Formula & Symmetry & System & Theory & Remark & Result \\
\hline
Ca$_3$Cr$_2$O$_8$ & R$\bar{3}$c, No. 167 & - & HSE06 & - & calculated least direct gap 2.19 eV \\
Cd3SiO4F2 & P21/m & - & HSE06 & - & calculated least direct gap 3.04 eV; calculated band gap with spin-orbit coupling 3.01 eV; density 5.72 g/cm³; energy above competing phases 124 meV/atom \\
Ba$_2$FeTaO$_6$ (100) surface & P4/mmm, No. 123 & - & r2SCAN+U & - & ionization potential 5.1 eV \\
KZr$_2$TiN$_4$ & R$\bar{3}$m, No. 166 & - & r2SCAN & - & volume 13 Å³ per atom \\
Ti2ZnPb & Cmmm & - & r2SCAN & - & volume 21 Å³ per atom \\
Ca$_3$SiO & P6$_3$/mmc, No. 194 & - & HSE06 & - & net moment 0.0 μB per atom \\
B2CN2 & P3m1 & - & r2SCAN & - & volume 6 Å³ per atom \\
Be$_2$GeSiAs$_4$ & I$\bar{4}$, No. 82 & H$_\text{i}$ defect & r2SCAN+rVV10 & - & binding energy of one added H atom -1.76 eV; volume that one added H atom takes up 5.3 Å³; change of the cell's net moment with one H atom added 0.00 μB \\
Pd$_4$GaAl$_4$ & R$\bar{3}$m, No. 166 & - & r2SCAN & - & density 7.33 g/cm³; energy above competing phases 37 meV/atom; cohesive energy 4.52 eV/atom; states at Fermi level 0.23 per eV per atom \\
Hf12O23 & P1 & - & r2SCAN & - & volume 11 Å³ per atom \\
LiSr$_2$Mg$_2$AlN$_4$ & P2$_1$/c, No. 14 & pH: 7 & a Pourbaix diagram (r2SCAN, with tabulated energies of ions and oxides) & - & driving force to decompose in water at pH 7 and 1.23 V 3.60 eV per atom; share of its atoms other than O and H that dissolve or leave as gas at pH 7 and 1.23 V 90 %; volume of the solids with oxygen that it turns into at pH 7 and 1.23 V, over its own 0.3 \\
defect chalcopyrite ZnAl$_2$Te$_4$ & - & - & derived from a search for surface states (r2SCAN+rVV10) & may differ on a face or cut of like energy & share of the crystal's semilocal gap that the face keeps 71 % \\
CsLiBa$_2$La$_4$NF$_{15}$ (001) surface & Cmmm, No. 65 & - & band alignment in G0W0 (on r2SCAN's bands) & - & ionisation energy by G0W0 at the most stable face 3.36 eV; electron affinity by G0W0 -2.36 eV \\
RhPb & P6/mmm, No. 191 & - & r2SCAN & - & bulk modulus 125 GPa \\
AgHgSI & P2$_1$2$_1$2$_1$, No. 19 & H$_\text{i}$ defect & r2SCAN+rVV10, against HSE06's band edges & - & defect's donor level, below the conduction-band bottom 1.25 eV; defect's acceptor level, above the valence-band top 1.50 eV; defect's deepest level, from the nearer band edge 1.22 eV \\
Hf$_4$Ta$_4$Si$_9$As$_3$SeS$_3$ & P4mm, No. 99 & - & r2SCAN & - & net moment 0.0 μB per atom \\
Sr$_2$TiSiO$_6$ & Fm$\bar{3}$m, No. 225 & - & HSE06 & - & calculated band gap 4.0 eV \\
TaSbO$_4$F$_2$ & C2, No. 5 & - & r2SCAN & - & shear modulus 65 GPa; Young's modulus 134 GPa \\
LaCuOSe & P4/nmm, No. 129 & - & an optimally tuned hybrid (PBE-based) & - & tuned share of exact exchange at short range 28.5 %; spread of the Wannier function that it's tuned on 2.72 Å² \\
CaO2 & Pa-3 & - & HSE06 & - & net moment 0.0 μB per atom \\
Y$_2$Sc$_2$HfN$_5$ (10$\bar{1}$7) surface & R$\bar{3}$m, No. 166 & - & r2SCAN & - & surface energy 1.6 J/m² \\
Y3Ni8Ge8 & C2/m & - & r2SCAN & - & calculated band gap 0.0 eV \\
CdAlSbSe & R3m, No. 160 & - & r2SCAN+rVV10 & - & energy of formation -0.5 eV per atom \\
NaLi6Pb8Cl24 & C2 & (10-1) surface & r2SCAN & perhaps lowered by a distortion & surface energy 0.2 J/m² \\